DFT results

MgMnCoPt [No. 111], +1% biaxial strain parallel to (100)
functional: hybrid DFT (HSE06)
calculated band gap Eg: 0.00 eV

Ti2NbSnS8 [No. 10], at the lattice parameters of Hf2NbSnS8
functional: HSE06+D3(BJ)
calculated band gap Eg: 0.00 eV

Ba2TiTaO6 [No. 225]
functional: hybrid DFT (HSE06)
calculated band gap Eg: 0.00 eV

Sn4S3Te [No. 38], +0.8% biaxial strain parallel to (100)
functional: optB88-vdW
calculated band gap Eg: 0.00 eV

LiLaAu2Zn2 [No. 12]
functional: HISS
calculated band gap Eg: 0.00 eV

MnAl6 [No. 63], uniaxial strain ∥ [001]: -2.25%, transverse dimensions constant
functional: DFT (PBEsol)
calculated band gap Eg: 0.00 eV
expt.: unstrained MnAl6 (Cmcm): band gap 0 eV (metallic, no gap)

Mg3Sn2ZnO6 [No. 99], at a pressure of 3 GPa
functional: DD-r²SCANH
calculated band gap Eg: 3.09 eV

NbPt3 [Pmmn], +1% biaxial strain in the (001) plane
functional: TPSS
calculated band gap Eg: 0.00 eV

SnGe5Si2 [No. 25]
functional: GFN1-xTB (tight binding)
calculated band gap Eg: 0.00 eV

Rh3Ir [P63/mmc]
functional: DFT (PBEsol)
calculated band gap Eg: 0.00 eV

Ta2Mo2S7Te [No. 156], uniaxial strain ∥ [1-100]: +1%
functional: HSE06+D3(BJ)
calculated band gap Eg: 0.00 eV

C6H6N2O2Te [P-1], -1% biaxial strain in the (001) plane
functional: HSE06+D3(BJ)
calculated band gap Eg: 2.95 eV

C6H10Cl4N4Pt [No. 2]
functional: HSE06+D3
calculated band gap Eg: 3.87 eV

BN [P-6m2]
functional: hybrid DFT (HSE06)
calculated band gap Eg: 5.67 eV
expt.: optical gap 6.04 eV (deep-UV cryogenic micro-photoluminescence of the exciton)

Mn3P [No. 82], uniaxial strain ∥ [001]: +1.6%
functional: hybrid DFT (HSE06)
calculated band gap Eg: 0.00 eV
expt.: unstrained Mn3P (I-4): band gap 0 eV (a metal, no gap)

Sc8Si [No. 139], at the lattice parameters of Hf8Si
functional: HSE12
calculated band gap Eg: 0.00 eV